Computed values

Ga2PAs (space group No. 6), neutral missing P atom (V_{P}) (site 2 of 3), 24-atom cell, chemical potentials of the pure elements by PBEsol -> formation energy E_f 3.07 eV
Sc2PBr3 (space group P4/mmm), neutral Br interstitial, 24-atom cell by PBE -> electronic density of states near the Fermi level (within about 0.4 eV) 0.242 states/eV per atom
NaLaZn4P4 (space group P2/m) by PET-MAD-S 1.6 (machine-learned potential) -> formation energy per atom -0.75 eV/atom
rutile MoO2 (space group P42/mnm), (001) surface, 5.4 Å film by rVV10 -> E_vac − E_F 4.56 eV; vs experimental value: MoO2 (P21/c): work function = 5.9 eV (photoemission spectroscopy)
low cristobalite (SiO2), (0 0 1) facet, 10.6 Å thin film by PBE+D3(BJ) (remark: doubtful: it includes the strain energy of another functional's geometry) -> E_surf 2.09 J/m^2; vs experimental value: SiO2 (phase not stated): mean surface energy = 0.3 J/m²
Si2CGe (space group No. 156) by PBE -> electronic density of states near the Fermi level (within about 0.2 eV) 0.256 states/eV per atom, average v_F 5.618 10⁵ m/s
Cs3BiSbBr9 (space group No. 156) by LDA -> calculated widest DOS gap near the Fermi level E_F 2.195 eV, calculated energy of the lowest unoccupied state relative to the highest occupied state 2.195 eV
AlCu (space group Pmmn), (001) surface, 15.5 Å film by PBE+D3(BJ) (remark: doubtful: it includes the strain energy of another functional's geometry) -> E_surf 1.90 J/m^2
wurtzite MgO (space group P63mc), N substituting for O, 2.78% N by PBE -> total magnetization of the cell 1 μ_B, largest local magnetic moment (spin contribution) 0.575 μ_B
ZrTiSi2 (space group No. 31), (0 1 0) facet, 13.4 Å thin film by PBE+rVV10L -> electronic density of states near the Fermi level (within about 0.2 eV) 0.574 states/eV per atom
MgSb2 (space group No. 11), (0 1 0) facet, 4.0 Å thin film by PBEsol -> E_surf 0.48 J/m^2
In2PAs (space group No. 31), Se on the As site (Se_{As}), on 1 of 8 sublattice sites by AM05 (remark: doubtful: it includes the strain energy of another functional's geometry) -> substitution energy -0.18 eV
ZnZrO3 (space group No. 161), neutral missing Zr atom (V_{Zr}), 40-atom cell, chemical potentials of the pure elements by LDA (remark: doubtful: it includes the strain energy of another functional's geometry) -> formation energy E_f 16.32 eV
BiInSe3 (space group No. 11), 2D form, 1 layer thick by PBEsol+D3 (remark: doubtful: it includes the strain energy of another functional's geometry) -> formation energy per atom -0.37 eV/atom
AlAs (space group I-4m2), Ge substituting for As, under -1% of biaxial strain in the (001) plane, 1 in 27 by PBEsol+D3(BJ) (remark: doubtful) -> total magnetization of the cell 0.472 μ_B, largest local magnetic moment (spin contribution) 0.121 μ_B
NaCl-type HfC, (0 0 1) facet, 7.0 Å thin film by PBE -> E_surf 1.76 J/m^2; vs experimental value: HfC (phase not stated): mean surface energy = 2.13 J/m² (1723 K, multiphase equilibrium)
chalcopyrite ZnGeAs2, S on the As site (S_{As}), on 1 of 16 sublattice sites by PBE -> cell parameter a 5.762 Å, lattice constant c 11.35 Å, average of the 4 shortest interatomic distances from the doping site 2.485 Å, volume change per atom 0.208 %
4H-ZnS, neutral missing Zn atom (V_{Zn}) (site 1 of 2), 32-site supercell, μ_Zn at the Zn-rich limit by SevenNet-l3i5 (machine-learned potential) -> formation energy E_f 3.79 eV
NiCuAl3 (space group No. 156), (11-20) facet, 4.1 Å thin film by PBEsol -> E_surf 1.58 J/m^2
A15 Nb3Rh, neutral missing Rh atom (V_{Rh}), calculated in a cell of 32 atoms by PBE -> electronic density of states near the Fermi level (within about 0.4 eV) 0.973 states/eV per atom
Cu2O (space group No. 224), (1 1 1) facet, 7.3 Å thin film by PBEsol -> ionization potential 4.89 eV; vs experimental value: ionisation energy = 5.78 eV ((111) face, 90 K, 6 eV laser photoemission)
CsCl-type PtAl, (1 1 0) facet, 4.3 Å thin film by PBEsol -> E_vac − E_F 5.04 eV
ε-Ti2N (space group No. 136), (1 0 0) facet, 12.4 Å thin film by PBE -> electronic density of states near the Fermi level (within about 0.2 eV) 0.890 states/eV per atom
wurtzite BP (space group P63mc), (10-10) surface, 13.8 Å film by LDA -> ionization potential 5.16 eV
TiSnSe4 (space group P2/m), sheet, 2 layers by PBE+D3(BJ) -> energy of cleavage 0.43 J/m^2
Ni4AgCuSn2 (space group No. 123) by PBEsol -> cell parameter a 4.161 Å, lattice constant c 6.226 Å, theoretical density 9.916 g/cm^3, mean nearest-neighbour distance 2.573 Å, average distance from Sn to its 8 nearest neighbors 2.599 Å
2H-SnS2, 2D form, 2-layer by PBE+D3(BJ) -> calculated energy gap 1.52 eV; vs experimental value: SnS2 (P-3m1): band gap = 2.27 eV (monolayer)
PbSc2SnO6 (space group No. 146) by r2SCAN -> formation energy per atom -2.68 eV/atom
Hf2ZrS5Se (space group P3m1), Sb substituting for Se, 1 in 4 by LDA (remark: doubtful: the moment doesn't fit the electron count, so bands are partly filled on this k-mesh) -> calculated energy of the lowest unoccupied state relative to the highest occupied state 0.000 eV
TiPtSe3Te, sheet by PBEsol -> cell parameter a 3.611 Å, cell parameter along the b axis 6.026 Å, mean nearest-neighbour distance 2.496 Å, thickness d from the bottommost to the topmost atom 3.397 Å, average distance from Se to its 3 nearest neighbors 2.523 Å
TaWS4 (space group No. 187), La on the Ta site (La_{Ta}), on 1 of 4 sublattice sites by optB88-vdW -> electronic density of states near the Fermi level (within about 0.4 eV) 0.262 states/eV per atom
SiC (space group No. 160), (11-20) facet, 6.2 Å thin film by LDA -> E_vac − E_F 5.03 eV; vs experimental value: SiC (phase not stated): work function = 3.5 eV (effective Richardson value, thermionic emission)